Computed values

We ran MS2 on rhombohedral CaCdSe2 (space group R-3m) (on the lattice of CaMgSe2) and found that its calculated Eg (direct) is 2.637 eV. When tetragonal KLiMgTe2 (space group I-4m2) is calculated with RS-DDH, the calculated Eg (direct) is 3.525 eV. We ran HSEsol on tetragonal Mg5SeTe4 (space group I-4m2) (-2% biaxial strain in the (001) plane) and found that its calculated Eg (direct) is 2.906 eV. When rhombohedral As6In7P (space group R3m) is calculated with r²SCAN+D4, the calculated Eg (direct) is 0.233 eV. When Lu2PbI2 (space group R-3m) (-0.75% biaxial strain in the (0001) plane) is calculated with HISS, the calculated Eg (direct) is 1.252 eV. When monoclinic MoO4Zn (space group P2_1/c) is calculated with r²SCAN+D3(BJ)-ATM, the calculated Eg (direct) is 4.618 eV. In experiments on MoO4Zn (wolframite, P2/c), the band gap is 3.22 eV. When orthorhombic Al2O5Zr (space group Cmcm) (-1% biaxial strain in the (001) plane) is calculated with r²SCAN, the calculated Eg (direct) is 5.508 eV. We ran LMBJ on TeO2 (space group C2) (+3% biaxial strain in the (100) plane) and found that its calculated Eg (direct) is 4.189 eV. In the lab, unstrained TeO2 (alpha-TeO2 (paratellurite), P41212) shows a smallest direct gap of 3.79 eV (powder, diffuse reflectance spectroscopy).